Formula & Symmetry & System & Functional & Heat of formation [eV atom⁻¹] & measured \\
\hline
H4POCl & Cm & - & r2SCAN+rVV10 & -0.6 & - \\
stetindite (CeSiO4) & - & NM calculation & PBE & -3.1 & CeSiO4 (I41/amd): formation enthalpy = -1972 kJ/mol (powder, 298 K, oxide melt solution calorimetry) \\
K2NbClF6 & Fmm2 & - & r2SCAN+rVV10 & -3.2 & - \\
YGeTe & P4/nmm & - & PBE & -0.9 & - \\
CrRuF8 (chromium ruthenium fluoride) & P-1 & - & r2SCAN+U & -2.3 & - \\
LuCo2 & P63/mmc & - & r2SCAN & -0.2 & - \\
RbScF4 (rubidium scandium fluoride) & Cmcm & - & r2SCAN+rVV10 & -3.9 & - \\
KYF4 & P4/mmm & - & r2SCAN+rVV10 & -4.0 & - \\
Mg2ZnP2 (magnesium zinc phosphide) & Pbcn & - & r2SCAN & -0.6 & - \\
CsMgFeP2 (cesium magnesium iron phosphide) & P21/c & - & r2SCAN+rVV10 & -0.6 & - \\
K2TeI6 & R-3 & - & r2SCAN+rVV10 & -0.8 & - \\
EuSO4 & Cmcm & - & r2SCAN & -2.3 & - \\
VOF & Pmn21 & - & r2SCAN+U+rVV10 & -2.8 & - \\
Tl2MnI6 (thallium manganese iodide) & P4/mnc & - & r2SCAN+U & -0.5 & - \\
Zn2MnO3 (zinc manganese oxide) & Cm & - & r2SCAN+U & -1.8 & - \\
BaPb2F6 (barium lead fluoride) & I4/mmm & - & r2SCAN & -3.1 & - \\